| compound | symmetry | case | method | remark | result | measured |
|---|---|---|---|---|---|---|
| Ga4SbAs3 | P-43m | - | PBEsol | - | highest zone-centre vibration of the computed cell 249.8 cm⁻¹; energy of mixing from GaAs and GaSb in the F-43m structure 25.09 meV/atom | - |
| YNbO4 | P21 | (100) surface, 10.2 Å film | HSE03 | - | computed band gap 3.9 eV | bulk YNbO4 (C2/c): band gap 4.1 eV (powder, absorption edge and luminescence excitation) |
| WGeSi (100) surface | I4mm, no. 107 | 8.2 Å slab | PET-OMAD-S (machine-learned potential) | - | surface energy 2.4 J/m2 | - |
| C11b NbSi2 | - | V_Si^{0}, 27-atom supercell, Si-rich conditions | PBE | doubtful: it includes the strain energy of another functional's geometry | defect formation energy 2.6 eV | - |
| Ge2Sb2Te5 (010) surface | Cm, no. 8 | 9.2 Å slab | PET-OMat-S (machine-learned potential) | - | surface energy 0.1 J/m2 | - |
| BaTiO3 | Cmm2 | H substituting for O (6-fold site), under +2.4% of biaxial strain in the (110) plane, 1 in 18 | PBE | - | computed widest gap near the Fermi level 2.268 eV; computed gap between filled and empty levels 0.000 eV | undoped BaTiO3 (P4mm): band gap 3.23 eV |
| BiSbTe3 | P21/m | sheet, 2 layers | RPBE+D3(BJ) | - | ionization energy 4.8 eV | - |
| TaNbMoP3 | P3m1, no. 156 | P_i^{0}, biaxially strained by +1% in the (0001) plane, cell of 24 atoms | PBEsol | - | density of states within about 0.4 eV of the Fermi level 0.444 states/eV per atom | - |
| PdSe2 | Pa-3 | Au substituting for Pd, 1 in 8 | MACE-MPA-0 (machine-learned potential) | - | substitution energy 0.9 eV | - |
| Ga2BP3 | Cc, no. 9 | V_P^{0} (site 1 of 3), relative to the pure elements, supercell of 36 atoms | r2SCAN | doubtful: it includes the strain energy of another functional's geometry | defect formation energy 2.9 eV | - |
| BC2N (110) surface | P2221, no. 17 | 10.2 Å slab | PBEsol | - | surface energy 3.4 J/m2 | - |
| Zr2AlN | P63/mmc | C substituting for N, 1 in 8 | PBE | - | substitution energy 1.4 eV | - |
| ZrRuSi | P-62m, no. 189 | - | PBEsol | doubtful: it includes the strain energy of another functional's geometry | energy of formation -1.0 eV/atom | - |
| MnCoFe3Ni3 | P-4m2, no. 115 | - | PBE | - | energy of formation 0.0 eV/atom | - |
| LaBr2Cl | Pm | - | r2SCAN+D3(BJ) | - | mean electronic relative permittivity 4.009; long-wavelength refractive index (mean over directions) 2.002 | - |
| Sn2Re2AsS7 | P3m1 | close pair | rev-vdW-DF2 | - | density of states within about 0.4 eV of the Fermi level 0.318 states/eV per atom | - |
| MnCo2 | P-3m1, no. 164 | - | PBEsol | - | lattice constant a 2.414 Å; lattice constant c 5.940 Å; density 9.571 g/cm³; mean distance to the nearest neighbour 2.402 Å; shortest distance between two atoms 2.402 Å | - |
| WMoTe4 | Cm, no. 8 | 2D sheet, 2-layer stack | LDA | doubtful | ionization energy 5.0 eV | - |
| TiSe2 | - | Hf_Ti in a sheet, 1 in every 12 substituted | r2SCAN | - | density of states within about 0.4 eV of the Fermi level 0.191 states/eV per atom | - |
| TiAl2 | Cmmm | (010) surface, 18.2 Å film | PBEsol | doubtful: it includes the strain energy of another functional's geometry | surface energy 1.7 J/m2 | - |
| SrLaGaO4 (100) surface | I4mm, no. 107 | 9.6 Å slab | PBEsol | - | ionization energy 4.5 eV | - |
| ScAlN2 (110) surface | P4/mmm, no. 123 | 6.5 Å slab | PBE | - | ionization energy 3.6 eV | - |
| wurtzite AlSb | - | - | PBE+D2 | doubtful: it includes the strain energy of another functional's geometry | energy of formation -0.1 eV/atom | AlSb (F-43m): formation enthalpy -50.4 kJ/mol, or -0.2612 eV/atom (298 K, tabulated standard enthalpy) |
| Hf3TiC4 | Cmmm, no. 65 | - | PW91 | - | density of states within about 0.4 eV of the Fermi level 0.157 states/eV per atom | - |
| Cu2As | P4/nmm | (001) surface, 11.9 Å film | LDA | doubtful: it includes the strain energy of another functional's geometry | surface energy 1.0 J/m2 | - |
| Cd3SSeTe | Imm2, no. 44 | - | PBEsol | - | mean electron mass 0.04 m_e | - |
| GeSnO4 | Cmmm, no. 65 | - | HSE06@PBE | - | computed smallest direct gap 2.853 eV | - |
| monoclinic Cr3Te4 (110) surface | - | 11.2 Å slab | PBE | - | net moment 1.4 μB/atom | - |
| YScAlN3 | P3m1, no. 156 | S_N (next to 3 Al and 3 Sc), 1 in every 12 substituted | PBE | - | lattice constant a 3.251 Å; lattice constant c 7.910 Å; mean distance from the doped site to its 6 nearest neighbours 2.418 Å; change in volume per atom 4.465 % | - |
| Y2TaNbO8 | C2, no. 5 | O_i^{0}, relative to the pure elements, supercell of 24 atoms | PBE | - | defect formation energy 1.5 eV | - |
| L21 CuAuZn2 | - | - | PBE | - | volume 15 Å³/atom | volume 14.26 Å³/atom (diffraction) |
| Li3Pb | Fm-3m | neutral H interstitial, 32-atom cell | PBEsol | - | largest shift of a host atom 0.158 Å | - |